Simulation summary

r²SCAN gives AgPd4 in R-3m a shortest Pd–Pd bond length of 2.76 Å and a shortest Ag–Ag bond length of 2.78 Å.

HSE gives FeTl3Na3Br8 in C2/m a theoretical electronic band gap of 3.5 eV.

r²SCAN gives Zn4Ti5Hf in P4/mmm a Vzz(Hf) of -4.57 ×10²¹ V/m², a η of the EFG at Hf of 0.00, a Hf quadrupolar coupling magnitude of 373 MHz and a frequency of the uppermost Hf NQR line of 79.8 MHz.

HSE gives BiK2Rb in Fm-3m a theoretical smallest valence-to-conduction band separation at the same k-point of 0.83 eV, a theoretical band-gap energy (incl. SOC) of 0.35 eV and a theoretical spin-orbit-corrected direct band-gap energy of 0.35 eV.

r2SCAN+U predicts that YCu3O4 in Pm-3n has a plasma energy of 1.99 eV, a root mean square (RMS) electron velocity on the Fermi surface of 2.68 ×10⁵ m/s, a bulk resistivity × electron mean free path of 36.1 ×10⁻¹⁶ Ω m² and a spin polarization of the current of -100 %.

r²SCAN gives Au3Ba7 in P6_3mc an interstitial electron count per f.u. of 0.13.

r²SCAN gives C15 Co2Hf an E_form of -0.3 eV atom⁻¹. In the lab, Co2Hf (Fd-3m) shows a formation enthalpy of -118.2 kJ/mol (298 K, direct synthesis calorimetry).

r²SCAN predicts that Ag5Sr in P6/mmm has a bulk resistivity times mean free path along the axis where the product is largest of 15.5 ×10⁻¹⁶ Ω m².

HSE predicts that ReGd4Br4 in P4/ncc has a theoretical electronic band gap of 0.5 eV.

r²SCAN gives W7V in R-3m an average net Bader charge per V atom of 0.84 e and an average net Bader charge per W atom of -0.12 e.

r²SCAN gives LaIrSn in P-62m a C11 of 152 GPa, a C12 of 89.4 GPa, a C13 of 87.2 GPa, a C33 of 183 GPa and a C44 of 48.9 GPa.

r²SCAN predicts that PtPdNa2O4 in P2/m has a mh* (∥ b) of 2.5 m_e, a hole effective mass along a direction 10° from [101] of 3.2 m_e and a hole effective mass along a direction 8° from [10−1] of 8.9 m_e.